DFT results

Compound, Space group, System, Functional, Remark, Result, expt.
hexagonal Eu2IrAl3, "P63/mmc, no. 194", -, PBE+U, -, lattice constant a 5.771 Å; lattice parameter c 8.803 Å, -
α-Ag3VO4, -, -, PBE+U, -, magnetic moment per atom 0.00 μ_B/atom, -
Cu2AuAg, Pmm2, -, SevenNet-0 (machine-learned potential), -, formation energy 0.05 eV atom⁻¹, -
hexagonal CdSe, -, input structure: wurtzite (B4), r2SCAN meta-GGA, -, atomic volume 28.9 Å^3/atom, volume = 28.05 Å³/atom (diffraction)
monoclinic CuCrOS, "Pm, no. 6", [010]–[100] shear strain: +1.2%, GGA-PBE, -, highest spin magnetic moment among all atomic sites 3.000 μB, -
monoclinic CuZr, "Cm, no. 8", +1% (001) biaxial strain, r2SCAN meta-GGA, -, "near-Fermi-level density of states (DOS, window half-width ≈ 0.2 eV) 0.893 states/eV per atom; strain energy 1.626 meV/atom; mean biaxial stress (tension positive) 1.503 GPa", -
rhombohedral ordered Ga0.75Al0.25Bi, "R3m, no. 160", -, PET-OMAD-S (machine-learned potential), without LO-TO splitting, top zone-centre optical mode 277 1/cm, -
trigonal Zn3SSeTe, "P3m1, no. 156", -1% (0001) biaxial strain, GGA-PBEsol, -, strain energy 1.998 meV/atom; mean biaxial stress (tension positive) -1.266 GPa, -
hexagonal ordered Sn0.5Si0.5O2, "P63mc, no. 186", -, r2SCAN meta-GGA, doubtful: it includes the strain energy of another functional's geometry, formation energy -2.17 eV atom⁻¹, -
cubic AlSb, -, +4.5% (111) biaxial strain, GGA-PBEsol, -, lowest optical phonon frequency at Γ (imaginary shown as negative) 281.1 1/cm, -
monoclinic WCS, "C2/m, no. 12", -, DFT-LDA, doubtful: it includes the strain energy of another functional's geometry, formation energy 0.12 eV atom⁻¹, -
monoclinic CoNi2Pt, "P2/m, no. 10", -, GGA-PBEsol, -, atomic volume 11.8 Å^3/atom, -
orthorhombic TiTa2NbO8, "Immm, no. 71", -, DFT-LDA, -, "near-Fermi-level density of states (DOS, window half-width ≈ 0.4 eV) 0.522 states/eV per atom", -
cubic CrIr3, "Pm-3m, no. 221", -, GGA-PBEsol, -, atomic volume 13.5 Å^3/atom, -
tetragonal ordered Hf0.25Ti0.75O2, "P-4m2, no. 115", -0.5% (100) biaxial strain, GFN1-xTB (tight binding), -, "calculated direct gap E_g,dir 1.512 eV", -
monoclinic BaPbTi2O6, "Cm, no. 8", -, r2SCAN meta-GGA, -, atomic volume 12.8 Å^3/atom, -